First-principles data

SevenNet-0 (machine-learned potential) predicts that In₂SiS in R3m has a cell volume per atom of 28 Å^3/atom.

PBE gives beta-strontium disilicide (+1.5% (001) biaxial strain) a cell volume per atom of 24 Å^3/atom. When unstrained SrSi2 (I41/amd) is measured, the volume is 22.63 Å³/atom (diffraction).

PBEsol gives Pt2Si in P63/mmc (at 6 GPa) a cell volume per atom of 14 Å^3/atom. When Pt2Si (I4/mmm) at ambient pressure is measured, the volume is 15.49 Å³/atom (diffraction).

PET-OMAD-S (machine-learned potential) gives zinc-blende gallium bismuthide in F-43m (under uniaxial strain of +0.5% in the [110] direction) a cell volume per atom of 32 Å^3/atom.